Q: What does DFT (PBE) give for ZrSn3S8 (space group R-3m) (uniaxial strain ∥ [0001]: +0.8%)?
A: The lowest Γ-point phonon frequency excluding acoustic modes (imaginary reported as negative) is -28.83 1/cm.

Task: estimate the DFT (PBEsol) result for Pb2HfZrO6 (space group Fm-3m).
Answer: effective mass of electrons 0.26 mₑ

Q: What does DFT (PBE) give for a sheet of PbTiTe3?
A: The work function Φ is 4.88 eV.

Task: estimate the PET-OMat-S (machine-learned potential) result for HgInGaSe4 (space group Aem2).
Answer: atomic volume 28.6 Å³/atom

Task: estimate the MACE-MPA-0 (machine-learned potential) result for PbPd3Se4 (space group Pmmm).
Answer: arithmetic mean of the Voigt and Reuss shear moduli 12.34 GPa and E_Hill 34.59 GPa

In the lab, unstrained MoN (P63mc) shows a volume of 10.01 Å³/atom (diffraction).
Task: estimate the DFT (PBEsol) result for NiAs-type MoN (space group P63/mmc) (+0.75% biaxial strain in the (0001) plane).
Answer: atomic volume 9.9 Å³/atom

Task: estimate the PET-OMat-S (machine-learned potential) result for Al3PAs2 (space group I-4m2) (-0.75% uniaxial strain along [100]).
Answer: atomic volume 22.5 Å³/atom

Q: What does DFT (PBE) give for Pt2Ni2GeSi3 (space group P4mm) (remark: without LO-TO splitting)?
A: The top zone-centre optical mode is 426 1/cm.

When unstrained MnAu (body-centred tetragonal, c/a < 1, P4/mmm) is measured, the ordered moment is 4.2 μB (for Mn).
Task: estimate the LDA+SOC result for MnAu (space group Pm-3m) (uniaxial strain ∥ [001]: +1%).
Answer: average DOS within approximately ±0.4 eV of the Fermi level 0.653 states/eV per atom and largest local magnetic moment (spin contribution) 3.591 μB

Task: estimate the PET-OMat-S (machine-learned potential) result for Pt2AgZn (space group P4/mmm) (remark: without LO-TO splitting).
Answer: top zone-centre optical mode 206 1/cm

Q: What does DFT (PBEsol) give for W6Ag (space group Fmmm) (-1.6% biaxial strain in the (100) plane)?
A: The average DOS within approximately ±0.2 eV of the Fermi level is 0.502 states/eV per atom and the average in-plane stress (tensile positive) is -6.532 GPa.

Task: estimate the DFT (PBE) result for Ba2AlTaO6 (space group P4/mmm).
Answer: enthalpy of formation -2.98 eV per atom

Q: What does DFT (PBEsol) give for In4Ga3AlN8 (space group P-4) (+3% biaxial strain in the (001) plane)?
A: The (001) out-of-plane strain is -3.947 %.

In the lab, unstrained TiN (Fm-3m) shows a volume of 9.51 Å³/atom (diffraction).
Task: estimate the MEAM (force field) result for rocksalt TiN (uniaxial strain ∥ [111]: +1.6%).
Answer: atomic volume 9.6 Å³/atom

Task: estimate the DFT (PBEsol) result for Co2MoVP4 (space group P-6m2).
Answer: atomic volume 12.5 Å³/atom

Task: estimate the PET-OMAD-S (machine-learned potential) result for ordered Ge0.2Sn0.8C (space group R3m).
Answer: enthalpy of formation 0.87 eV per atom

Task: estimate the DFT (PBEsol) result for Ba2TiO4 (space group I4/mmm) (cell parameters taken from Sr2TiO4).
Answer: B0 212 GPa

Q: What does DFT (PBEsol) give for YbGeP2 (space group P3m1) (at 4 GPa)?
A: The ρ is 6.639 g cm⁻³, the average nearest-neighbour interatomic distance is 2.509 Å, the smallest first-neighbour distance of phosphorus is 2.384 Å, the longest P–neighbour distance in the first coordination sphere is 2.625 Å and the volume change is -18.77 %.

Q: What does optB88-vdW give for SiCO4 (space group Cmmm) (at 2 GPa)?
A: The calculated smallest valence-to-conduction band gap at the same k-point is 2.375 eV.

Task: estimate the DFT (PBE) result for ordered Sc0.875Al0.125N (space group C2/m) (remark: doubtful: it includes the strain energy of another functional's geometry).
Answer: enthalpy of formation -1.86 eV per atom

In experiments on Sn3N4 (γ, spinel, Fd-3m), the density is 7.42 g/cm³.
Q: What does DFT (PBEsol) give for Sn3N4 (space group P63)?
A: The ρ is 5.904 g cm⁻³, the average nearest-neighbour interatomic distance is 2.029 Å, the a-axis lattice constant is 8.829 Å, the unit-cell parameter c is 3.434 Å and the shortest interatomic distance involving Sn is 2.024 Å.

Task: estimate the DFT (r2SCAN) result for LiFeHf2O6 (space group Amm2) (remark: not the ground state).
Answer: largest local magnetic moment (spin contribution) 3.697 μB

Task: estimate the PET-OMat-S (machine-learned potential) result for IrCoNiAl3 (space group P4mm).
Answer: arithmetic mean of the Voigt and Reuss shear moduli 93.38 GPa, E_Hill 239.3 GPa, C11 272.0 GPa, C12 134.2 GPa, C13 144.4 GPa and C33 253.6 GPa

Task: estimate the PBE+D3(BJ) result for ZrGeTe (space group P4/nmm) (uniaxial strain ∥ [001]: +1.2%).
Answer: average lateral strain -0.448 %